Hf₅ZrMnZn₅ intermetallic in No. 44 | SevenNet-0 (machine-learned potential) | incompressibility: 115 GPa
Mg₂Pd₄AuBi intermetallic in No. 166, (11-20) face, 9.1 Å slab | HSE | mean density of states in a window of roughly ±0.2 eV centred on EF: 0.305 states/eV per atom
In4GaAs2N3 in C2/m | GGA-PBEsol (remark: doubtful: the cell and its end members may not have kept one structure) | enthalpy of mixing ΔH_mix from the I4/m end members In₄GaN₅ and In₄GaAs₅: 186.0 meV atom⁻¹
Mg₃NbCo₈ intermetallic in No. 156, Mg-site Cu (CuMg) (next to 12 Co, 3 Mg and 1 Nb), 1 out of 9 | GGA-PBEsol | energy of substitution: 0.6 eV
ZrMo₆P₄ (zirconium molybdenum phosphide) in No. 187 | SevenNet-l3i5 (machine-learned potential) | incompressibility: 218 GPa
RbVOBr4 in C2, neutral O interstitial, 28-atom cell | TPSSh | calculated width of the largest electronic gap close to EF: 1.391 eV | calculated HOMO-LUMO gap: 1.391 eV
Fe₃Al₂Si₃ (iron aluminum silicide) in No. 2 | HSE | calculated width of the largest electronic gap close to EF: 1.065 eV | calculated HOMO-LUMO gap: 1.065 eV; vs measured: band gap 0.18 eV (polycrystal, Arrhenius plot of resistivity)
HfTiNbPd intermetallic in No. 99 | PET-MAD-S 1.6 (machine-learned potential) | lowest Γ-point phonon frequency excluding acoustic modes (imaginary reported as negative): 110.0 cm-1
Sb2STe2, Bi substituting for Te (site 1 of 4) in a sheet, 1 in 8 | r²SCAN | electron work function: 5.1 eV
In₂ZrBr₆ (indium zirconium bromide) in No. 148 | rev-vdW-DF2 | G_Hill: 3.09 GPa | Young's modulus (Voigt–Reuss–Hill average): 8.66 GPa | C11: 20.60 GPa | C12: 12.73 GPa | C13: 11.01 GPa | C33: 22.60 GPa
MgC2 in P42/mnm, Co substituting for Mg, 1 in 16 | DD-RSH-CAM | calculated width of the largest electronic gap close to EF: 4.682 eV | calculated HOMO-LUMO gap: 4.682 eV | total spin magnetic moment of the cell: 1 μ_B | largest local magnetic moment (spin contribution): 1.039 μ_B
Pt7NiSi8 in Pm, Au substituting for Pt (site 7 of 7), 1 in 14 | r²SCAN | lattice constant a: 5.569 Å | lattice constant b: 3.588 Å | c-axis length: 11.86 Å | avg. dopant–NN distance (10 neighbors): 2.725 Å | change in average atomic volume: 0.807 %
(1 1 0) Al₂NP surface in No. 26, 12.0 Å slab | DFT-LDA (remark: doubtful: it includes the strain energy of another functional's geometry) | surface formation energy: 1.0 J m-2
cupric oxide in No. 131 | r2SCAN+D3(BJ) (remark: doubtful: a missing or small moment may come from starting with too little spin, or none) | mean density of states in a window of roughly ±0.4 eV centred on EF: 0.569 states/eV per atom
MnPSe₄ in No. 12, two-dimensional structure, thickness of 2 layers | DFT-LDA | electron work function: 5.4 eV
Fe₄Co₂Pt₅Ni₅ intermetallic in No. 38 | r²SCAN | lattice constant a: 3.742 Å | lattice constant b: 7.497 Å | c-axis length: 14.39 Å
(0 1 0) ordered In₀.₄Ga₀.₂Al₀.₄As surface in No. 44, 6.2 Å slab | PET-OMAD-S (machine-learned potential) | surface formation energy: 0.7 J m-2
Mg₂NiAg intermetallic in No. 225 | r2SCAN+rVV10 | mean density of states in a window of roughly ±0.4 eV centred on EF: 0.406 states/eV per atom
SrScCuSeTe₂ in No. 63, neutral Cu-on-Se antisite defect (CuSe), 36-atom cell, chemical potentials of the pure elements | SevenNet-0+D3(BJ) (machine-learned potential) | defect formation enthalpy ΔHf: 3.1 eV
B2 VRu | HSE03 | mean density of states in a window of roughly ±0.4 eV centred on EF: 1.254 states/eV per atom
IrCo₃Si₂ (iridium cobalt silicide) in No. 26, neutral Si-on-Co antisite defect (SiCo) (next to 4 Co, 4 Ir and 5 Si), 24 atoms per supercell | r²SCAN | mean density of states in a window of roughly ±0.4 eV centred on EF: 0.445 states/eV per atom | spin polarization P close to the Fermi level: -20.22 % | total spin magnetic moment of the cell: 7.216 μ_B | largest local magnetic moment (spin contribution): 1.590 μ_B
LiSrP (lithium strontium phosphide) in No. 194, (11-20) face, 10.9 Å slab | HSE | E_vac − E_VBM: 3.7 eV
MgGa₂Te₄ (magnesium gallium telluride) in No. 166, Te-site I (ITe) (3-fold site), 25% I doping | r2SCAN+D3(BJ) | avg. dopant–NN distance (3 neighbors): 3.007 Å | change in average atomic volume: -3.089 %
InNbO4 in P2/c, Mo substituting for Nb, 1 in 4 | BLYP | total spin magnetic moment of the cell: 1 μ_B | largest local magnetic moment (spin contribution): 0.672 μ_B
LiSr₂AgO₄ (lithium strontium silver oxide) in No. 123, neutral vacant Ag site (VAg), 32 atoms per supercell | r²SCAN | mean outward NN displacement Δr around the defect: 0.060 Å | greatest distance moved by any host atom: 0.060 Å
Mg₂RhAl₃ intermetallic in No. 166, Rh-site Co (CoRh), 1 out of 4 | r2SCAN+rVV10 | energy of substitution: 1.8 eV
Ti2Pt2Pd in P4/mbm, neutral Pd vacancy, 30-atom cell | HSE | mean density of states in a window of roughly ±0.4 eV centred on EF: 0.429 states/eV per atom
BiF2Cl in Cmcm, (001) surface, 14.3 Å film | PET-MAD-S 1.6 (machine-learned potential) | surface formation energy: 0.4 J m-2
In₂Ti₂O₇ (indium titanium oxide) in No. 12, O-site P (PO) (2-fold site), 1 out of 21 | HSE | calculated width of the largest electronic gap close to EF: 2.216 eV | calculated HOMO-LUMO gap: 2.216 eV | total spin magnetic moment of the cell: 1 μ_B | largest local magnetic moment (spin contribution): 0.366 μ_B
ScZn₄Ga₂ intermetallic in No. 10 | DFT-LDA | mean density of states in a window of roughly ±0.4 eV centred on EF: 0.319 states/eV per atom
Hf₃Ni₂Ge₃ (hafnium nickel germanide) in No. 63, Hf-site Zr (ZrHf) (9-fold site), 8.33% Zr doping | optB86b-vdW | mean density of states in a window of roughly ±0.4 eV centred on EF: 0.535 states/eV per atom
Pd₄Au₄Ag intermetallic, film with its surfaces parallel to the (100) planes, roughly 8 angstroms thick, using the ordered phase's crystallographic axes, outermost gold atoms replaced by copper | DFT-LDA | electron work function: 5.1 eV